## MgCdCuO3 (space group P3m1)
MACE-MPA-0 (machine-learned potential) results
elastic constant C44: 16.92 GPa

## hexagonal Gd2O3 (space group P-3m1)
PET-OMat-S+D3(BJ) (machine-learned potential) results
elastic constant C44: 73.82 GPa

## Co8Nb3Ti (space group P-4m2)
MACE-MPA-0 (machine-learned potential) results
elastic constant C44: 74.67 GPa
Poisson's ratio (Hill average): 0.358
longitudinal speed of sound in a polycrystal: 5.952 km/s
transverse speed of sound in a polycrystal: 2.796 km/s
elastic Debye temperature: 401.5 K

## bcc Mo
DFT-r2SCAN results
elastic constant C44: 105.5 GPa
Poisson's ratio (Hill average): 0.301
longitudinal speed of sound in a polycrystal: 6.600 km/s
transverse speed of sound in a polycrystal: 3.519 km/s
elastic Debye temperature: 467.6 K
lab value: C44 = 109.2 GPa (single crystal, 273 K), Poisson's ratio = 0.32 (isotropic), longitudinal speed of sound = 6475 m/s (293 K), transverse speed of sound = 3.487 km/s (298 K, quasi-isotropic), Debye temperature = 470 K (bcc (β), calorimetric, low-temperature specific heat)

## Hf3Sc2C4P (space group R3m)
MACE-MPA-0 (machine-learned potential) results
elastic constant C44: 124.1 GPa

## AlAgTe2 (space group R-3m)
PET-MAD-S 1.6 (machine-learned potential) results
elastic constant C44: 18.79 GPa

## CuHgSTe (space group R3m)
PET-OMat-S (machine-learned potential) results
elastic constant C44: 14.81 GPa

## Ag2I3 (space group R-3c)
PET-OMAD-S (machine-learned potential) results
elastic constant C44: 3.04 GPa
Poisson's ratio (Hill average): 0.428
longitudinal speed of sound in a polycrystal: 2.546 km/s
transverse speed of sound in a polycrystal: 0.902 km/s
elastic Debye temperature: 97.98 K

## SnC (space group P6_3/mmc)
MACE-MPA-0 (machine-learned potential) results
remark: doubtful: it relaxed to a cell whose proportions differ from the given one's by over 8%
elastic constant C44: 61.71 GPa

## Zr2SiN3 (space group P-3m1)
DFT-PBEsol results
elastic constant C44: 160.3 GPa
Poisson's ratio (Hill average): 0.278
longitudinal speed of sound in a polycrystal: 7.842 km/s
transverse speed of sound in a polycrystal: 4.349 km/s
elastic Debye temperature: 660.3 K

## CaBaSn2O6 (space group P4/mmm)
MACE-MPA-0 (machine-learned potential) results
elastic constant C44: 69.53 GPa
Poisson's ratio (Hill average): 0.262
longitudinal speed of sound in a polycrystal: 6.417 km/s
transverse speed of sound in a polycrystal: 3.642 km/s
elastic Debye temperature: 499.7 K

## AlLiCs2H6 (space group Fm-3m)
DFT-PBEsol results
elastic constant C44: 30.55 GPa
Poisson's ratio (Hill average): 0.348

## HfTa5C6 (space group P-3m1)
PET-OMAD-S (machine-learned potential) results
elastic constant C44: 214.4 GPa
Poisson's ratio (Hill average): 0.264
longitudinal speed of sound in a polycrystal: 5.975 km/s
transverse speed of sound in a polycrystal: 3.382 km/s
elastic Debye temperature: 501.7 K

## ZrSSe (space group R3m), on the lattice of SnSSe
DFT-PBE results
remark: doubtful: differences from other cells or methods may come from unequal k-meshes, smearings or other settings
elastic constant C44: 20.24 GPa

## HfRh3 (space group Pm-3m)
DFT (LDA) results
elastic constant C44: 177.2 GPa
Poisson's ratio (Hill average): 0.280
longitudinal speed of sound in a polycrystal: 5.655 km/s
transverse speed of sound in a polycrystal: 3.127 km/s
elastic Debye temperature: 426.2 K
lab value: Debye temperature = 400 K (calorimetric, annealed 3 h at 1700 C)

## GaZn2Mg6N (space group P4/mmm)
PET-OMat-S (machine-learned potential) results
elastic constant C44: 6.60 GPa

## SnBi2FeO6 (space group R3)
SevenNet-0 (machine-learned potential) results
elastic constant C44: 29.96 GPa
Poisson's ratio (Hill average): 0.344
longitudinal speed of sound in a polycrystal: 3.846 km/s
transverse speed of sound in a polycrystal: 1.877 km/s
elastic Debye temperature: 260.6 K

## bcc Ba
DFT-PBE results
elastic constant C44: 10.13 GPa
Poisson's ratio (Hill average): 0.240
longitudinal speed of sound in a polycrystal: 2.095 km/s
transverse speed of sound in a polycrystal: 1.225 km/s
elastic Debye temperature: 101.2 K
lab value: C44 = 9.5 GPa (300 K, inelastic neutron scattering), Poisson's ratio = 0.28 (A2, 298 K), longitudinal speed of sound = 2.16 km/s, transverse speed of sound = 1.28 km/s, Debye temperature = 110 K (low temperature)

## InI (space group Pm-3m)
DFT-r2SCAN results
elastic constant C44: 5.09 GPa
Poisson's ratio (Hill average): 0.342
longitudinal speed of sound in a polycrystal: 2.327 km/s
transverse speed of sound in a polycrystal: 1.141 km/s
elastic Debye temperature: 114.0 K

## Cu (space group Fm-3m)
revPBE results
elastic constant C44: 72.43 GPa
lab value: C44 = 75.46 GPa (fcc, 300 K, resonant ultrasound spectroscopy)

## AlGaAs2 (space group P3m1)
MACE-MPA-0 (machine-learned potential) results
elastic constant C44: 26.44 GPa
Poisson's ratio (Hill average): 0.309
Vickers hardness (empirical estimate): 4.969 GPa
longitudinal speed of sound in a polycrystal: 5.244 km/s
transverse speed of sound in a polycrystal: 2.756 km/s
elastic Debye temperature: 319.8 K

## HfN (space group P6_3/mmc)
MACE-MPA-0 (machine-learned potential) results
elastic constant C44: 124.8 GPa
Poisson's ratio (Hill average): 0.270
longitudinal speed of sound in a polycrystal: 5.840 km/s
transverse speed of sound in a polycrystal: 3.279 km/s
elastic Debye temperature: 478.9 K
lab value: HfN (Fm-3m): Poisson's ratio = 0.28 (sound velocity), Debye temperature = 421 K (calorimetric)

## NbN (space group Fm-3m)
DFT-PBEsol results
elastic constant C44: 83.27 GPa
Poisson's ratio (Hill average): 0.317
longitudinal speed of sound in a polycrystal: 7.918 km/s
transverse speed of sound in a polycrystal: 4.096 km/s
elastic Debye temperature: 618.8 K
lab value: C44 = 117 GPa (295 K, neutron scattering), Poisson's ratio = 0.26 (sound velocity), Debye temperature = 363 K (calorimetric, heat capacity); NbN (hexagonal epsilon-NbN, P63/mmc): longitudinal speed of sound = 8.77 km/s (ceramic, 300 K, ultrasonic interferometry), transverse speed of sound = 4.91 km/s (ceramic, 300 K, ultrasonic interferometry)

## VHf2N3 (space group P-3m1)
MACE-MPA-0 (machine-learned potential) results
elastic constant C44: 135.3 GPa
Poisson's ratio (Hill average): 0.297
longitudinal speed of sound in a polycrystal: 6.082 km/s
transverse speed of sound in a polycrystal: 3.268 km/s
elastic Debye temperature: 492.7 K

## CoPtSi (space group P3m1)
MACE-MPA-0 (machine-learned potential) results
elastic constant C44: 75.83 GPa

## Ga2Co6Mn3Si (space group P-3m1)
MACE-MPA-0 (machine-learned potential) results
elastic constant C44: 85.42 GPa

## Fe2Co2Ni3 (space group I4mm)
EAM (force field) results
elastic constant C44: 107.8 GPa

## Cu2O (space group Pn-3m)
DFT (LDA) results
elastic constant C44: 3.29 GPa
Poisson's ratio (Hill average): 0.484
longitudinal speed of sound in a polycrystal: 4.846 km/s
lab value: C44 = 10.9 GPa (cubic), Poisson's ratio = 0.453 (Cu2O type, 293 K, Hill average from single-crystal elastic constants, ultrasonic pulse), longitudinal speed of sound = 4.5 km/s (single crystal)

## WSiO4 (space group I4_1md)
MACE-MPA-0 (machine-learned potential) results
elastic constant C44: 83.29 GPa
Poisson's ratio (Hill average): 0.339
longitudinal speed of sound in a polycrystal: 6.443 km/s
transverse speed of sound in a polycrystal: 3.178 km/s
elastic Debye temperature: 490.3 K

## Mg2GeO4 (space group P-3m1)
MACE-MPA-0 (machine-learned potential) results
elastic constant C44: 57.27 GPa
Poisson's ratio (Hill average): 0.275
longitudinal speed of sound in a polycrystal: 6.908 km/s
transverse speed of sound in a polycrystal: 3.847 km/s
elastic Debye temperature: 566.9 K
lab value: Mg2GeO4 (Pnma): transverse speed of sound = 4.22 km/s (polycrystal, 98.3% dense, 293 K, ultrasonic); Mg2GeO4 (olivine structure, Pnma): longitudinal speed of sound = 7.4 km/s (polycrystal, bulk density 4.028 g/cm3)

## ZnHg7Se3Te5 (space group R3m)
PET-OMAD-S (machine-learned potential) results
elastic constant C44: 11.20 GPa
Poisson's ratio (Hill average): 0.368
longitudinal speed of sound in a polycrystal: 2.827 km/s
transverse speed of sound in a polycrystal: 1.293 km/s
elastic Debye temperature: 137.3 K

## FeRuBi2O6 (space group R3)
SevenNet-0 (machine-learned potential) results
elastic constant C44: 30.64 GPa